Computed values

SrSnAs₂ (C2/c, #15) by r2SCANh → theoretical E_g^dir 1.43 eV, mass per unit volume 4.98 g/cm³, formation energy with respect to competing phases 42 meV atom⁻¹
Mg2HfTiO6 (R3) by r2SCAN+U → theoretical E_g^dir 4.39 eV, theoretical band gap in the presence of spin-orbit coupling 4.34 eV
BiCu₄AsI₄ (R3m, #160) by HSE06+D3 → theoretical E_g^dir 0.88 eV, theoretical band gap in the presence of spin-orbit coupling 0.61 eV, mass per unit volume 6.72 g/cm³, formation energy with respect to competing phases 85 meV atom⁻¹
Ni2Al2O2(AsO3)(AsO4) (P-1) by r2SCAN+U → theoretical E_g^dir 3.41 eV, theoretical band gap in the presence of spin-orbit coupling 3.40 eV
KZn2H5 (Pnma) by hybrid DFT (HSE06) → theoretical E_g^dir 4.79 eV
In₂O₃ (R3̄, #148) by hybrid DFT (HSE06) → theoretical E_g^dir 2.62 eV, theoretical band gap in the presence of spin-orbit coupling 2.58 eV, mass per unit volume 7.05 g/cm³, formation energy with respect to competing phases 42 meV atom⁻¹; vs measured: In2O3 (Ia-3): band gap 2.6 eV, band gap 2.61 eV (indirect); In2O3 (bcc, Ia-3): density 7.18 g/cm³
RbCrO2 (R-3m) by hybrid DFT (HSE06) → theoretical E_g^dir 4.26 eV
Ga₂MoO₆ (P4₂/mnm, #136) by r2SCAN+U → theoretical E_g^dir 1.26 eV
K2CaZrTe4 (P2/m) by hybrid DFT (HSE06) → theoretical E_g^dir 0.79 eV, theoretical band gap in the presence of spin-orbit coupling 0.56 eV
CuZn2AlS4 (Pc) by hybrid DFT (HSE06) → theoretical E_g^dir 3.11 eV
Cs₂BeSiTe₄ (C2, #5) by hybrid DFT (HSE06) → theoretical E_g^dir 2.43 eV, theoretical band gap in the presence of spin-orbit coupling 2.16 eV
CdCm₂Se₄ (Fd3̄m, #227) by hybrid DFT (HSE06) → theoretical E_g^dir 1.26 eV, theoretical band gap in the presence of spin-orbit coupling 1.04 eV
SnMo₃O₈ (P3m1, #156) by hybrid DFT (HSE06) → theoretical E_g^dir 2.44 eV, mass per unit volume 6.63 g/cm³
Mg₁₆Ge₁₀Si₆AsN₃₁ (P1, #1) by hybrid DFT (HSE06) → theoretical E_g^dir 3.62 eV, theoretical band gap in the presence of spin-orbit coupling 3.61 eV
NdZnPO (P4/nmm) by hybrid DFT (HSE06) (remark: 4f levels left out) → theoretical E_g^dir 1.71 eV, theoretical band gap in the presence of spin-orbit coupling 1.68 eV
Ba₂SeF₂ (I4/mmm, #139) by hybrid DFT (HSE06) → theoretical E_g^dir 3.84 eV
SrN (C2/m) by hybrid DFT (HSE06) → theoretical E_g^dir 1.14 eV
AgV₂O₆ (C2/c, #15) by r2SCAN+U → theoretical E_g^dir 0.87 eV
K₁₅In₇Ir₈O₃₀ (C2/m, #12) by hybrid DFT (HSE06) → theoretical E_g^dir 2.87 eV, theoretical band gap in the presence of spin-orbit coupling 2.63 eV
Ge₁₂Si₅ (Fd3̄m, #227) by hybrid DFT (HSE06) → theoretical E_g^dir 1.52 eV, theoretical band gap in the presence of spin-orbit coupling 1.51 eV, mass per unit volume 3.91 g/cm³, formation energy with respect to competing phases 42 meV atom⁻¹
BeHfN2 (P3m1) by hybrid DFT (HSE06) → theoretical E_g^dir 3.89 eV, theoretical band gap in the presence of spin-orbit coupling 3.05 eV
Ca₂SnO₄ (Pbam, #55) by hybrid DFT (HSE06) → theoretical E_g^dir 4.57 eV; vs measured: band gap 5.05 eV
AgBiMnTeO₆ (P2₁, #4) by hybrid DFT (HSE06) → theoretical E_g^dir 3.32 eV, theoretical band gap in the presence of spin-orbit coupling 3.07 eV, mass per unit volume 7.73 g/cm³, formation energy with respect to competing phases 90 meV atom⁻¹
Na2ZrSe3 (C2/m) by hybrid DFT (HSE06) → theoretical E_g^dir 2.32 eV, theoretical band gap in the presence of spin-orbit coupling 2.01 eV, mass per unit volume 4.30 g/cm³, formation energy with respect to competing phases -90 meV atom⁻¹
Ca₃LaAsSe₃ (I4̄3m, #217) by hybrid DFT (HSE06) → theoretical E_g^dir 1.79 eV, theoretical band gap in the presence of spin-orbit coupling 1.68 eV
Mg₂CoN₂ (Cmme, #67) by hybrid DFT (HSE06) → theoretical E_g^dir 1.96 eV
Cu₃TaSeS₃ (R3m, #160) by hybrid DFT (HSE06) → theoretical E_g^dir 3.33 eV, theoretical band gap in the presence of spin-orbit coupling 2.73 eV
defect chalcopyrite HgAl₂S₄ by hybrid DFT (HSE06) → theoretical E_g^dir 3.25 eV, theoretical band gap in the presence of spin-orbit coupling 3.14 eV
CdAlSbTe (R3m, #160) by HSE06+D3 → theoretical E_g^dir 2.01 eV, theoretical band gap in the presence of spin-orbit coupling 1.75 eV, mass per unit volume 5.30 g/cm³, formation energy with respect to competing phases 17 meV atom⁻¹
Ca₃Y₂Si₃O₁₂ (Ia3̄d, #230) by hybrid DFT (HSE06) → theoretical E_g^dir 5.67 eV
BaSrZr₂O₆ (Pmc2₁, #26) by hybrid DFT (HSE06) → theoretical E_g^dir 5.04 eV, theoretical band gap in the presence of spin-orbit coupling 4.99 eV
V₂O₅ (P4/nmm, #129) by DFT (r2SCAN) → theoretical E_g^dir 1.34 eV; vs measured: V2O5 (Pmmn): smallest direct gap 2.3 eV (powder, diffuse reflectance)